DFT results

| Compound | Symmetry | Case | Functional | Enthalpy of formation [eV per atom] | experiment |
|---|---|---|---|---|---|
| NbMnP | Pnma | - | r²SCAN | -0.86 | - |
| Sr2Pt7Ga12 | P-6 | - | BEEF-vdW | -0.65 | - |
| HfZrO4 | P-4m2 | - | r²SCAN | -3.73 | - |
| KCu3Te2 | C2/m | - | r²SCAN | -0.40 | - |
| ScNi4Zn | F-43m | - | r²SCAN | -0.38 | - |
| Sr$_{5}$Sn$_{3}$ | I4/mcm | - | r²SCAN | -0.76 | - |
| CsCl-type ScPd | - | - | r2SCAN+rVV10 | -0.90 | formation enthalpy -179 kJ/mol, or -0.926 eV/atom |
| SnSe2 | Fdd2 | - | r2SCAN+rVV10 | -0.36 | SnSe2 (P-3m1): formation enthalpy -124.7 kJ/mol (298 K) |
| MgZn2N2 | P-3m1 | - | r²SCAN | -0.33 | - |
| TlCu$_{4}$Te$_{3}$ | P4/mmm | no spin | r²SCAN | -0.07 | - |
| W$_{2}$O$_{5}$ | Cmmm | - | r²SCAN | -2.19 | W2O5 (phase not stated): formation enthalpy -337.9 kcal/mol (298 K) |
| Gd8Lu7IrO24 | P-1 | - | r²SCAN | -3.55 | - |
| HoInSn | Cmcm | - | r2SCAN+rVV10 | -0.61 | - |
| Mn$_{3}$ZnN antiperovskite | - | - | r²SCAN | -0.38 | - |
| CeMnSi | P4/nmm | - | r²SCAN | -0.59 | - |
| ordered Hg$_{0.25}$Cd$_{0.75}$Te | P$\bar{4}$3m | - | r2SCAN+rVV10 | -0.42 | - |